Calculated properties

* GeSi7 (Pmm2), at 4 GPa: DFT-PBEsol maximum distance from Ge to its first-shell neighbors 2.363 Å, ΔV/V_0 -3.955 %
* β-Si3N4 (P63/m), +1.5% biaxial strain in the (0001) plane, other dimensions held: HSE06@PBE calculated E_g (direct) 5.968 eV; vs experiment: unstrained Si3N4 (cubic spinel, Fd-3m): band gap 4.8 eV (powder, soft X-ray absorption and emission spectroscopy)
* YTaBr7Cl (P1), under biaxial strain of +2.4% in the (100) plane, other dimensions fixed: optB88-vdW (remark: doubtful) directionally averaged hole effective mass (harmonic mean) 1.800 m_0
* iridium platinum nickel silicide IrPt3Ni4Si8 (Pm), ε_[100] = +1.6%, uniaxial: DFT-PBEsol lattice constant a 7.953 Å, cell length b 3.454 Å, unit cell dimension c 7.857 Å, crystallographic density D_x 9.557 g/cm^3, avg. NN distance r_NN 2.331 Å, min. Si–1NN distance 2.250 Å
* barium strontium hafnium oxide BaSrHf2O6 (Imm2), +2.25% shear, axes [100] and [010]: MS2 calculated band gap 4.0 eV
* GaAlO3 (Cm), +1.5% uniaxial strain along [100]: GLLB-SC effective mass of electrons 0.37 m_0
* CaSnSe2 (R-3m), +0.75% biaxial strain in the (11-20) plane: SevenNet-l3i5 (machine-learned potential) volume 28 Å³ per atom
* As2Sb2SeS3Te2, sheet: DFT-PBEsol (remark: doubtful) electron affinity χ 4.9 eV
* chalcopyrite CuGaSe2, +1% biaxial strain parallel to (001): DFT-PBE volume 23 Å³ per atom; vs experiment: unstrained CuGaSe2 (I-42d): volume 21.76 Å³/atom (293 K, diffraction)
* zirconium vanadium silicide Zr3V2Si3 (Cmcm): DFT-PBE highest spin moment of any atom 0.000 Bohr magnetons
* PbHgSSe (P3m1): DFT-PBEsol E_f -0.2 eV atom⁻¹
* magnesium cadmium zinc oxide MgCdZn2O4 (Amm2), ε_[010] = +1.6%, uniaxial: GW (G0W0@PBE) calculated band gap 1.7 eV
* SiCO4 (P2), under biaxial strain of -3.6% in the (010) plane, other dimensions fixed: DFT-PBEsol effective mass of electrons 0.58 m_0
* ordered CdS0.4Se0.6 (I-4m2): hybrid DFT (HSE06) calculated E_g (direct) 1.621 eV
* FeMn2CGa (P4/mmm): TPSS average DOS within approximately ±0.2 eV of the Fermi level 0.886 states/eV per atom, near-E_F spin polarization -21.62 %, highest spin moment of any atom 1.842 Bohr magnetons
* ZrSi3O8 (C2): DFT-PBEsol crystallographic density D_x 2.358 g/cm^3, avg. NN distance r_NN 1.657 Å, cell length b 7.651 Å, unit cell dimension c 7.515 Å, β angle of the conventional unit cell 90.12 deg, avg. NN distance at the Zr site (4 neighbors) 1.940 Å
* WReS3Se, atomically thin sheet, -3% in-plane uniaxial strain perpendicular to the shortest lattice vector: DFT-PBE (remark: doubtful) E_vac − E_F 4.2 eV
* L12 PtFe3 (Pm-3m): AM05 magnetic moment 2.1 μB per atom; vs experiment: saturation moment per atom 2.15 μB
* antiperovskite Mn3GaC (Pm-3m): DFT-PBEsol E_f -0.2 eV atom⁻¹
* w-BN (P6_3mc), +1% biaxial strain parallel to (10-10): DFT-PBEsol lowest ω_opt(Γ) (< 0 if imaginary) 465.7 cm-1
* tantalum oxide Ta2O5 (Pmm2), under 5 GPa pressure: DFT (LDA) volume 12 Å³ per atom; vs experiment: Ta2O5 (Pmmm) at ambient pressure: volume 12.73 Å³/atom (diffraction)
* LiSbO2 (Pmma), under biaxial strain of +3% in the (001) plane, other dimensions fixed: DFT-PBE avg. NN distance r_NN 2.021 Å, min. Sb–1NN distance 2.102 Å, maximum distance from Sb to its first-shell neighbors 2.265 Å
* cobalt nickel silicide CoNiSi4 (P4/mmm), ε_[100] = -0.75%, uniaxial: DFT-PBE unit cell dimension c 5.392 Å, crystallographic density D_x 4.913 g/cm^3, avg. NN distance r_NN 2.319 Å, min. Si–1NN distance 2.312 Å, maximum distance from Si to its first-shell neighbors 2.752 Å, average lateral strain 0.223 %
* zirconium molybdenum phosphide ZrMoP2 (Imm2), ε_[001] = +1.5%, uniaxial: PET-OMAD-S (machine-learned potential) volume 16 Å³ per atom